We ran r2SCAN meta-GGA on La3FeO6 (#36) and found that its formation energy is -3.23 eV per atom.

When MgCd2ZnTe4 (I-4) is calculated with r2SCAN+rVV10, the formation energy is -0.64 eV per atom.

When wurtz-stannite Ag2CdSiS4 is calculated with r2SCAN+rVV10, the formation energy is -0.56 eV per atom.

When DyPtAl (Pnma) is calculated with r2SCAN meta-GGA, the formation energy is -1.26 eV per atom.

When CaGe(BO3)2 (R-3) is calculated with r2SCAN meta-GGA, the formation energy is -2.60 eV per atom.

When AgSn2Te3 (#164) is calculated with r2SCAN meta-GGA, the formation energy is -0.21 eV per atom.

We ran HSE06 hybrid DFT on PtAs2 (#15) and found that its formation energy is -0.50 eV per atom. In the lab, PtAs2 (Pa-3) shows a formation enthalpy of -175.7 kJ/mol (powder, 298 K, torsion effusion decomposition pressures).

We ran r2SCAN meta-GGA on MnNi2 (#141) and found that its formation energy is -0.19 eV per atom.

We ran r2SCAN meta-GGA on Mg6SeS5 (#12) and found that its formation energy is -1.63 eV per atom.

When Hf3Ni4As4 (#6) is calculated with r2SCAN meta-GGA, the formation energy is -0.79 eV per atom.

We ran HSE06 hybrid DFT on BiInS2 (#11) and found that its formation energy is -0.31 eV per atom.

We ran r2SCAN+rVV10 on In2O3 (#60) and found that its formation energy is -1.88 eV per atom. In experiments on In2O3 (Ia-3), the formation enthalpy is -221.3 kcal/mol (298 K).

When FePd12Sn3 (#123) is calculated with r2SCAN meta-GGA, the formation energy is -0.40 eV per atom.

When CuZn2InSe4 (#121) is calculated with r2SCAN+rVV10, the formation energy is -0.68 eV per atom.

When δ′-SrSiO3 (#14) is calculated with r2SCAN meta-GGA, the formation energy is -3.25 eV per atom. When SrSiO3 (hexagonal) is measured, the formation enthalpy is -1646 kJ/mol.

We ran r2SCAN meta-GGA on Hf3TiN4 (#65) and found that its formation energy is -1.88 eV per atom.

When Ca2TaMoO6 (P21/m) is calculated with r2SCAN+U, the formation energy is -3.08 eV per atom.

When Rb2MnSe3 (#63) is calculated with r2SCAN meta-GGA, the formation energy is -1.05 eV per atom.

We ran r2SCAN meta-GGA on Ca3LaH8 (Pm-3m) and found that its formation energy is -0.66 eV per atom.

When MgNi3Si2 (P63/mmc) is calculated with r2SCAN meta-GGA, the formation energy is -0.47 eV per atom.

When AlTa3O9 (#188) is calculated with r2SCAN meta-GGA, the formation energy is -2.89 eV per atom.

We ran r2SCAN meta-GGA on Ba3Ga2Al3 (P63/mmc) and found that its formation energy is -0.43 eV per atom.

When Sc3InS6 (#141) is calculated with r2SCAN+rVV10, the formation energy is -1.83 eV per atom.

We ran r2SCANh on tetragonal spinel CuCr2O4 and found that its formation energy is -2.02 eV per atom. Experiment gives it a formation enthalpy of -1293.3 kJ/mol (tetragonal, 298 K).

When UNi2Ge2 (#139) is calculated with r2SCAN meta-GGA, the formation energy is -0.52 eV per atom.

When MnZrO3 (R-3) is calculated with r2SCAN+U, the formation energy is -3.05 eV per atom.

We ran r2SCAN+rVV10 on Sc4Bi3Se (#65) and found that its formation energy is -1.07 eV per atom.

We ran r2SCAN meta-GGA on Ti6PtGa (#200) and found that its formation energy is -0.51 eV per atom.

When HfTi2N4 (#63) is calculated with r2SCAN+rVV10, the formation energy is -1.82 eV per atom.

When Co2Al (P4/mmm) is calculated with r2SCAN meta-GGA, the formation energy is -0.32 eV per atom.

When LaRh3PtB (#191) is calculated with r2SCAN meta-GGA, the formation energy is -0.71 eV per atom.

We ran r2SCAN+rVV10 on Mg2GeSiN4 (#7) and found that its formation energy is -1.10 eV per atom.